First-principles data

At the r²SCAN+D4 level, LiOH (space group P4/nmm) shows a holes' least distance to the next band, among the states near their edge of 0.00 eV, a hole mass in the lightest direction of 3.10 mₑ, a hole mass in the heaviest direction of 3.88 mₑ, a holes' distance to the next band at their edge of 0.00 eV, a ratio of the heaviest to the lightest hole mass within the layers of 1.0 and a hole mass in the lightest direction within the layers of 3.10 mₑ.
At the r²SCAN+rVV10 level, HfSiSe (space group P4/nmm) shows a formation energy of -1.13 eV/atom.
According to r²SCAN+rVV10, In2TaBrF6 (space group P-3) has a volume of 20.8 Å³/atom.
At the linear response in PBEsol level, ScZrBeAl3 (space group R-3m) shows an electron-phonon coupling λ of 0.36.
According to r2SCAN meta-GGA, BaPdAl (space group Pbcm) has a width of the hyperbolic range of photon energy of 0.00 eV, a chroma C* of 9, a lightness L* of 81, a redness a* of -2, a yellowness b* of 9 and a least plasma energy over polarisations of 1.64 eV.
According to r2SCAN meta-GGA, RbCdF3 (space group R-3) (remark: without LO-TO splitting) has a highest zone-center phonon frequency of 389 cm-1.
At the Boltzmann equation in PET-MAD (on a structure that the potential relaxed and DFT didn't) level, SrBi2Te4 (space group R-3m) (temperature: 300) shows a free path beyond which half of the heat is carried at 300 K by the Boltzmann equation in a learned potential of 31.9 nm.
According to r2SCAN meta-GGA, BaNbVO6 (space group Pc) has a formation energy of -2.95 eV/atom.
According to r²SCAN+rVV10, Zn2Si2O3(BO3)2 (space group P21) has a lowest optical vibration at Γ of -21 cm⁻¹ and a highest vibration at Γ, with the longitudinal shift of 1436 cm⁻¹.
At the r2SCAN meta-GGA level, ThPa3Co4Sn4 (space group C2) (spin polarisation off) shows a theoretical band gap of 0.00 eV.
According to r2SCAN meta-GGA, CaRh2PdB2 (space group Cmmm) has a volume of 13.3 Å³/atom.
According to r²SCAN+rVV10, K2MnSbCl (space group P4/nmm) has a formation energy of -1.22 eV/atom.
At the r²SCAN+rVV10 level, ZrP2S6 (space group P42/m) shows a density of 2.69 g/cm³, an energy above competing phases of -14 meV/atom and a cohesive energy of 4.30 eV/atom.
At the r²SCAN+rVV10 level, U3ZrSb5 (space group P63/mcm) shows a density of 10.03 g/cm³, an energy above competing phases of -55 meV/atom, a cohesive energy of 4.95 eV/atom and a states at Fermi level of 0.57 per eV per atom.
At the DFT (PBEsol) level, Li6Cd5 (space group Ibam) shows a net magnetic moment of 0.00 μB/atom.
At the r2SCAN meta-GGA level, Cs2K7O3I3 (space group P4/mmm) shows a theoretical band gap of 1.15 eV.
At the r²SCAN+rVV10, Reuss's bound at 300 K level, K3BaSbTe (space group Pmma) shows a Reuss bulk modulus at 300 K by r2SCAN with dispersion forces of 18.8 GPa.
At the HSE06 with spin-orbit coupling where it matters level, WMoS4 (space group P-6m2) (carriers: electrons) shows a mean electron effective mass of 0.49 m_e.
At the r²SCAN, of the electrons alone, at long wavelengths level, Li4ScTeBr5 (space group C2/m) shows a refractive index of 2.045 and a birefringence of 0.369.
According to r²SCAN+rVV10, KNa2NiSn3 (space group Cmcm) has a formation energy of -0.19 eV/atom.
At the r2SCAN meta-GGA level, NaEuPt6B2 (space group P6/mmm) (remark: the magnetic order is undecided) shows a net magnetic moment of 0.00 μB/atom.
According to r2SCAN meta-GGA, Ni3Be2Si4 (space group I4/mmm) has a net magnetic moment of 0.00 μB/atom.
According to optB86b-vdW, Sb(OH)2Br (space group Fmm2) has a density of 3.33 g/cm³ and an energy above competing phases of 174 meV/atom.
Experimentally, MoTe2 (P63/mmc) has a volume of 24.96 Å³/atom (diffraction). According to r²SCAN+D4, 3R-MoTe2 (space group R3m) has a volume of 26.0 Å³/atom.